{"formula": "NaHCl2", "sg": "Pnnm", "case": "+4.5% uniaxial strain along [010]", "xc": "evGW0@r2SCAN", "calculated smallest direct gap [eV]": 8.866}
{"formula": "TeSe3O", "sg": "P1", "case": "under uniaxial strain of +4.5% in the [010] direction", "xc": "PBEsol", "lattice constant a [Å]": 4.031, "lattice constant b [Å]": 6.516, "lattice constant c [Å]": 9.688, "density [g/cm³]": 5.121, "mean distance to the nearest neighbour [Å]": 2.245, "shortest distance from O to its first shell of neighbours [Å]": 1.987}
{"formula": "infinite-layer LaNiO2", "case": "under uniaxial strain of +2.4% in the [001] direction", "xc": "r²SCAN", "lattice constant a [Å]": 3.928, "lattice constant c [Å]": 3.456, "density [g/cm³]": 7.149, "mean distance to the nearest neighbour [Å]": 2.127, "shortest distance from O to its first shell of neighbours [Å]": 1.964, "longest distance from O to its first shell of neighbours [Å]": 1.964, "experiment": "unstrained LaNiO2 (infinite-layer tetragonal, P4/mmm): a = 3.958, c = 3.363 Å (300 K, powder XRD)"}
{"formula": "Sc3Cd2In", "sg": "P4/mmm", "xc": "HSE03", "calculated band gap [eV]": 0.00}
{"formula": "Nb6GaBi", "sg": "Pm-3", "xc": "SCAN", "volume [Å³ per atom]": 18.4}
{"formula": "MnFe5Ni2", "sg": "I4/mmm", "xc": "MEAM (force field)", "shear modulus (Hill average) [GPa]": 63.60, "Young's modulus (Hill average) [GPa]": 169.7, "elastic constant C11 [GPa]": 209.5, "elastic constant C12 [GPa]": 156.1, "elastic constant C13 [GPa]": 150.5, "elastic constant C33 [GPa]": 199.5}
{"formula": "Mn3Cu2Zn3", "sg": "Immm", "xc": "PET-OMat-S (machine-learned potential)", "energy of formation [eV per atom]": 0.02}
{"formula": "WAs", "sg": "Pnma", "xc": "r²SCAN", "remark": "doubtful: two programs disagree under PBEsol", "extinction coefficient at 589 nm": 2.948}
{"formula": "Hf3Zr2VN6", "sg": "P3m1", "case": "+1% biaxial strain parallel to (0001)", "xc": "MACE-MPA-0 (machine-learned potential)", "energy relative to the unstrained cell [meV/atom]": 3.641, "mean in-plane stress, positive in tension [GPa]": 5.093}
{"formula": "As5P", "case": "sheet", "xc": "HSE06", "remark": "doubtful", "electron affinity [eV]": 3.55}
{"formula": "V3Nb3Ge2Si", "sg": "P-62m", "case": "FM spin arrangement", "xc": "AM05", "remark": "doubtful: it includes the strain energy of another functional's geometry", "energy of formation [eV per atom]": -0.53}
{"formula": "BaCaBiF", "sg": "P4/nmm", "xc": "PBE0", "calculated smallest direct gap [eV]": 2.357}